Calculated properties

We ran DFT-LDA on NdAlGe (space group I4_1md) and found that its volume is 21.1 Å³/atom.
We ran DFT (PBE) on FeCo7 (space group Cmm2) (ε_[010] = +2%, uniaxial) and found that its net magnetic moment is 1.72 μB/atom.
We ran DFT-LDA on zinc-blende GeC (space group F-43m) (-2.25% biaxial strain in the (110) plane, other dimensions held) and found that its hole mass (harmonic mean over directions) is 0.368 m_e, its energy relative to the unstrained cell is 21.69 meV/atom and its mean in-plane stress, positive in tension is -12.95 GPa.
When InSb (space group Pmmn) is calculated with revPBE+D3(BJ), the volume is 27.3 Å³/atom. Experimentally, InSb (F-43m) has a volume of 34.12 Å³/atom (diffraction).
When MnFe2Ni9 (space group P-3m1) (under biaxial strain of -0.75% in the (0001) plane) is calculated with r2SCAN meta-GGA, the net magnetic moment is 1.33 μB/atom.
We ran HSE06 hybrid DFT on ZrSSe (space group P3m1) (ε_[11-20] = +1.2%, uniaxial) and found that its calculated band gap is 1.11 eV. In the lab, ZrSSe (P-3m1) shows a band gap of 1.46 eV (single crystal, n-type, approximate).
When Ba2ZrTiO6 (space group P4/mmm) (4 GPa) is calculated with DFT (PBEsol) (remark: doubtful), the mean electron effective mass is 0.65 m_e.
When tetragonal ZrO2 ((001) in-plane biaxial strain of +3.6%, no out-of-plane cell relaxation) is calculated with HSE06@PBE, the calculated smallest direct gap is 5.568 eV. In the lab, ZrO2 (tetragonal, P42/nmc) shows a smallest direct gap of 5.87 eV (film, nanostructure, 5 nm layers in Al2O3 nanolaminate, Al2O3 absorption subtracted, optical transmission and reflection).